When ZrTaSi4 in P2, #3 is calculated with PBEsol, the volume is 15 Å³ per atom.
When In3GaSe2S2 in R3m is calculated with MACE-MPA-0+D3(BJ) (machine-learned potential), the volume is 27 Å³ per atom.
When TiTaO4 in P-4m2 is calculated with PBEsol, the volume is 10 Å³ per atom.
We ran SCAN on LiICl2 in R-3m and found that its volume is 33 Å³ per atom.
Experiment gives SiO2 (P3221) a volume of 12.55 Å³/atom (diffraction). We ran MACE-MPA-0 (machine-learned potential) on α-quartz silica and found that its volume is 13 Å³ per atom.
When WMo3S8 in Pmm2 is calculated with r2SCAN+rVV10, the volume is 18 Å³ per atom.
We ran MACE-MPA-0 (machine-learned potential) on ordered CdSe0.5Te0.5 in P-6m2, #187 and found that its volume is 26 Å³ per atom.
We ran SevenNet-l3i5 (machine-learned potential) on Mg4TeSeS2 in Cm, #8 and found that its volume is 27 Å³ per atom.
We ran PET-OMat-S (machine-learned potential) on Fe2PtNi in Pmmm, #47 and found that its volume is 13 Å³ per atom.
When Zr2AgC in P63/mmc, #194 ((0001) plane strained biaxially by -1%) is calculated with PET-OMat-S (machine-learned potential), the volume is 17 Å³ per atom.
When CuZn (Pm-3m) is measured, the volume is 12.77 Å³/atom (diffraction). When β-brass (CuZn) in Pm-3m, #221 is calculated with SCAN, the volume is 12 Å³ per atom.
We ran PBE on IrCoNiSi6 in I4mm (-1.5% biaxial strain in the (001) plane) and found that its volume is 14 Å³ per atom.
When HfV5CN5 in P3m1, #156 ((0001) plane strained biaxially by -2.4%) is calculated with MACE-MPA-0 (machine-learned potential), the volume is 9 Å³ per atom.
When MnFe2Co in R-3m, #166 (ε_[11-20] = -2%, uniaxial) is calculated with MEAM (force field), the volume is 12 Å³ per atom.
When MoFe2Al in Fm-3m, #225 is calculated with WC (remark: not the ground state), the volume is 12 Å³ per atom.
We ran r²SCAN on CdHgS2 in P3m1 (+2.4% biaxial strain in the (10-10) plane) and found that its volume is 26 Å³ per atom.
We ran PET-OMat-S (machine-learned potential) on LaLuY2O6 in Pm (-3% uniaxial strain along [010]) and found that its volume is 14 Å³ per atom.
When Zr4H5 in P-42m is calculated with LDA, the volume is 11 Å³ per atom.
When Cd5HgS6 in P3m1, #156 is calculated with Stillinger-Weber (force field), the volume is 25 Å³ per atom.
We ran PBE+D3(BJ) on zirconium disulfide (ZrS2) in P-3m1, #164 and found that its volume is 22 Å³ per atom.
When SnGeBi2Te5 in R3m, #160 is calculated with rev-vdW-DF2, the volume is 33 Å³ per atom.
We ran PBE on PZT 50/50 (Pb2ZrTiO6) in P4/mmm, #123 and found that its volume is 14 Å³ per atom.
Measurements on LaPO4 (P21/c) find a volume of 12.79 Å³/atom (diffraction). We ran MACE-MPA-0+D3(BJ) (machine-learned potential) on LaPO4 in I41/amd and found that its volume is 14 Å³ per atom.
Measurements on unstrained Ba2LaNbO6 (C2/m) find a volume of 15.61 Å³/atom (300 K, diffraction). When Ba2LaNbO6 in C2/m (-0.75% biaxial strain in the (010) plane) is calculated with PET-OMat-S (machine-learned potential), the volume is 17 Å³ per atom.
Experimentally, TlBr (Pm-3m) has a volume of 31.52 Å³/atom (diffraction). When cubic thallium(I) bromide in Pm-3m, #221 is calculated with PET-OMAD-S (machine-learned potential), the volume is 30 Å³ per atom.
We ran SevenNet-l3i5+D3(BJ) (machine-learned potential) on ordered Zr0.25Ti0.75O2 in P1, #1 and found that its volume is 10 Å³ per atom.
We ran rev-vdW-DF2 on SnHfMoSe6 in P3m1, #156 and found that its volume is 24 Å³ per atom.
When ordered Rb0.4K0.6Cl in C2/m, #12 ((001) plane strained biaxially by -1%) is calculated with PBEsol, the volume is 27 Å³ per atom.
When GeSiCSn in Cm, #8 is calculated with LDA, the volume is 18 Å³ per atom.
We ran PET-OMat-S (machine-learned potential) on FePdB2 in Amm2, #38 and found that its volume is 9 Å³ per atom.
When AgCu4Al5 in C2/m, #12 (ε_[010] = +3.6%, uniaxial) is calculated with PET-OMat-S (machine-learned potential), the volume is 15 Å³ per atom.
Measurements on NaH (Fm-3m) find a volume of 14.53 Å³/atom (diffraction). When NaCl-type sodium hydride is calculated with CHGNet 0.3.0 (machine-learned potential), the volume is 14 Å³ per atom.